{"compound": "Cs2AgCl", "space_group": "P4/mmm", "method": "r2SCAN", "remark": "without LO-TO splitting", "maximum zone-center phonon frequency (no LO-TO splitting) [cm^-1]": 104}
{"compound": "TeSeO4", "space_group": "P21", "method": "r2SCAN+rVV10", "remark": "without LO-TO splitting", "maximum zone-center phonon frequency (no LO-TO splitting) [cm^-1]": 897}
{"compound": "silver thiocyanate", "space_group": "P63mc", "method": "r2SCAN", "remark": "without LO-TO splitting", "maximum zone-center phonon frequency (no LO-TO splitting) [cm^-1]": 2218, "lab value": "AgSCN (C2/c): highest zone-centre phonon = 2150 cm⁻¹ (powder, Raman)"}
{"compound": "CsAsO3", "space_group": "Pma2", "method": "r2SCAN", "remark": "without LO-TO splitting", "maximum zone-center phonon frequency (no LO-TO splitting) [cm^-1]": 956}
{"compound": "CuScSe2", "space_group": "C2/m", "method": "r2SCAN", "remark": "without LO-TO splitting", "maximum zone-center phonon frequency (no LO-TO splitting) [cm^-1]": 268}
{"compound": "lithium orthoniobate", "space_group": "Pmmn", "method": "HSE06", "remark": "without LO-TO splitting", "maximum zone-center phonon frequency (no LO-TO splitting) [cm^-1]": 820}
{"compound": "Bi2TeF4", "space_group": "R-3m", "method": "r2SCAN", "remark": "without LO-TO splitting", "maximum zone-center phonon frequency (no LO-TO splitting) [cm^-1]": 324}
{"compound": "TlPbF3", "space_group": "R3c", "method": "HSE06", "remark": "without LO-TO splitting", "maximum zone-center phonon frequency (no LO-TO splitting) [cm^-1]": 377}
{"compound": "LiSc(CN2)2", "space_group": "C2/m", "method": "r2SCAN+D4", "remark": "without LO-TO splitting", "maximum zone-center phonon frequency (no LO-TO splitting) [cm^-1]": 2103}
{"compound": "BaCuCl", "space_group": "P4/nmm", "method": "r2SCAN", "remark": "without LO-TO splitting", "maximum zone-center phonon frequency (no LO-TO splitting) [cm^-1]": 202}
{"compound": "Cs2AgCuI4", "space_group": "P-4m2", "method": "r2SCAN+rVV10", "remark": "without LO-TO splitting", "maximum zone-center phonon frequency (no LO-TO splitting) [cm^-1]": 126}
{"compound": "lithium zinc arsenide", "space_group": "P4/nmm", "method": "r2SCAN", "remark": "without LO-TO splitting", "maximum zone-center phonon frequency (no LO-TO splitting) [cm^-1]": 315}
{"compound": "TlI-type AgCl", "space_group": "Cmcm", "method": "r2SCAN", "remark": "without LO-TO splitting", "maximum zone-center phonon frequency (no LO-TO splitting) [cm^-1]": 181, "lab value": "AgCl (Fm-3m): highest zone-centre phonon = 119 cm⁻¹ (25 K, far-infrared reflection)"}
{"compound": "CsGeClF2", "space_group": "P21/m", "method": "r2SCAN+rVV10", "remark": "without LO-TO splitting", "maximum zone-center phonon frequency (no LO-TO splitting) [cm^-1]": 544}
{"compound": "CuInCl2", "space_group": "I-4m2", "method": "r2SCAN", "remark": "without LO-TO splitting", "maximum zone-center phonon frequency (no LO-TO splitting) [cm^-1]": 208}
{"compound": "TaSF3", "space_group": "Immm", "method": "r2SCAN+rVV10", "remark": "without LO-TO splitting", "maximum zone-center phonon frequency (no LO-TO splitting) [cm^-1]": 653}